DFT results

cubic BaSrAuSb in F4̄3m by MACE-MPA-0 (machine-learned potential) => V/N 34.0 Å³/atom
orthorhombic FrAuS in Cmcm by DFT (PBEsol) => V/N 37.9 Å³/atom
cubic Fe₃O₄, -1.5% strain applied along the [001] axis by r2SCAN meta-GGA => density of states within about 0.4 eV of the Fermi energy 0.473 states/eV per atom, spin polarisation in the vicinity of the Fermi level -99.87 %, largest local magnetic moment (spin contribution) 3.956 μ_B, total energy per atom referenced to zero strain 1.019 meV atom⁻¹, σ_uniaxial (tensile > 0) -1.976 GPa; vs observed: unstrained Fe3O4 (Fd-3m): ordered moment = 3.7 μB (powder, for Fe, 298 K, B (octahedral) site, room temperature uncertain)
monoclinic Ag₂PbCl₄ in C2/m by r2SCAN meta-GGA => hole effective mass m_h* harmonically averaged over directions 1.477 m0
Nb3In in Pm-3n, at 6 GPa by AM05 => density of states within about 0.2 eV of the Fermi energy 1.487 states/eV per atom
monoclinic Ga₂Se₂S in Cm, under biaxial strain of -4.5% in the (100) plane by r²SCAN+D3(BJ) (remark: doubtful) => lattice constant a 20.20 Å, density 5.147 g/cc, minimum first-shell coordination distance d_min of S 2.220 Å, longest S bond length in the first coordination shell 2.506 Å, ε_zz (z normal to the (100) plane) 5.161 %
orthorhombic TaIrCu in Cmcm by r2SCAN meta-GGA => density 15.96 g/cc, nearest-neighbor distance averaged over all atoms 2.563 Å, lattice constant a 4.224 Å, b-axis length 8.744 Å, lattice constant c 4.920 Å, mean bond length between the Ta site and its 15 nearest neighbours 2.962 Å
tetragonal TaNi₄ in I4/m by DFT-LDA => density of states within about 0.2 eV of the Fermi energy 1.177 states/eV per atom
tetragonal SrAl₂Te₄ in I422, under biaxial strain of -1.5% in the (001) plane by DFT (PBEsol) (remark: without LO-TO splitting) => highest optical phonon frequency at Γ 342 cm-1
trigonal Ba₃HfZrTiO₉ in P3m1 by MACE-MPA-0 (machine-learned potential) => E_f -3.37 eV atom⁻¹
YSc2InN4 in Pmmm by DFT (PBEsol) => V/N 12.3 Å³/atom
tetragonal CsRbCd₂P₂ in P4mm by DFT (PBEsol) (remark: without LO-TO splitting) => highest optical phonon frequency at Γ 247 cm-1
monoclinic Na₂Li₂Ca₄SbAsP₂ in Pm by DFT-LDA (remark: doubtful: it includes the strain energy of another functional's geometry) => formation energy referenced to the Pm phases of NaLiCa₂AsP and NaLiCa₂SbP 1.658 meV atom⁻¹
trigonal CsLiAg₂Te₂ in P3̄m1 by HSE06 hybrid DFT => calculated lowest direct band-gap energy E_dir 1.482 eV
cubic CoPt₇ in Fm3̄m by HSE06 hybrid DFT => largest local magnetic moment (spin contribution) 2.518 μ_B
cubic LiHfRhSi in F4̄3m by SCAN (remark: doubtful) => effective mass of electrons 4.19 m0
cubic Cr₆PdPtN₂ in Fm3̄m, under +6.75% shear between [001] and [110] by AM05 => total magnetic moment per atom 0.00 μ_B/atom
trigonal RbInSbH in P3m1 by DFT (PBEsol) => effective mass of electrons 0.06 m0
pirquitasite (Ag₂ZnSnS₄) in I4̄ by ωB97X => calculated lowest direct band-gap energy E_dir 6.343 eV
tetragonal ScZrRuCo in P4mm by r²SCAN+rVV10 => density of states within about 0.4 eV of the Fermi energy 0.443 states/eV per atom
monoclinic CaSnC₄N₄S₄ in C2 by PET-OMAD-S (machine-learned potential) (remark: without LO-TO splitting) => highest optical phonon frequency at Γ 2029 cm-1
tetragonal Ti₃Cu₄ in I4/mmm, +0.5% strain applied along the [001] axis by r2SCAN meta-GGA => density of states within about 0.2 eV of the Fermi energy 0.401 states/eV per atom, spin polarisation in the vicinity of the Fermi level -5.11 %, largest local magnetic moment (spin contribution) 0.395 μ_B, total energy per atom referenced to zero strain 0.176 meV atom⁻¹, σ_uniaxial (tensile > 0) 0.698 GPa; vs observed: unstrained Ti3Cu4 (I4/mmm): ordered moment = 0.17 μB (single crystal, for Ti, 5 K, single-crystal neutron diffraction)
cubic PtIn₂ in Fm3̄m, under +1.5% shear between [110] and [001] by r²SCAN+SOC => density of states within about 0.2 eV of the Fermi energy 0.369 states/eV per atom, mean magnitude of the group velocity on the Fermi surface 11.34 10⁵ m/s, total energy per atom referenced to zero strain 0.575 meV atom⁻¹, shearing stress 0.508 GPa
orthorhombic CoPS in Pmn2₁, -1% strain applied along the [100] axis by HSE06 hybrid DFT => lattice constant a 3.334 Å, b-axis length 4.434 Å, lattice constant c 5.379 Å, density 5.094 g/cc, nearest-neighbor distance averaged over all atoms 2.175 Å, minimum first-shell coordination distance d_min of P 2.152 Å; vs observed: unstrained CoPS (pyrite-type derivative, tetragonal): density = 5.08 g/cm³ (298 K, X-ray density)
HfMoGe2 in Imm2 by r2SCAN meta-GGA => E_f -0.12 eV atom⁻¹
cubic ZrNiCuAl in F4̄3m by DFT (PBEsol) => stiffness matrix element C44 62.78 GPa, ħω_p (directional average) 3.493 eV, (ρλ)_avg over directions 16.82 10⁻¹⁶ Ω m², Poisson's ratio (Voigt–Reuss–Hill average) 0.350, polycrystalline longitudinal elastic wave velocity v_l 5.655 km s⁻¹, transverse acoustic velocity v_T in polycrystalline form 2.718 km s⁻¹
Y3Ni2CuAl3 in P-62m by DFT-LDA => calculated E_gap 0.00 eV
orthorhombic SiO₂ in C222₁, +4.5% strain applied along the [001] axis by PET-MAD-S 1.6 (machine-learned potential) (remark: doubtful: the cell's symmetry or starting geometry may have kept it from a lower structure) => V/N 15.6 Å³/atom; vs observed: unstrained SiO2 (C2221): volume = 15.08 Å³/atom (diffraction)
trigonal CaLaGa₂Si₂ in P3̄m1 by PET-OMAD-S (machine-learned potential) => ω_max(Γ) of the simulation cell 356.6 cm-1
trigonal CdHg₅S₂Te₄ in P3m1 by r²SCAN+rVV10 => V/N 31.5 Å³/atom
tetragonal Cu₂VS₄ in P4̄2m by rev-vdW-DF2 => E_f -0.65 eV atom⁻¹
trigonal MgZn₂O₃ in P3m1, under biaxial strain of +4.5% in the (0001) plane by r2SCAN meta-GGA => ε_zz (z normal to the (0001) plane) -3.346 %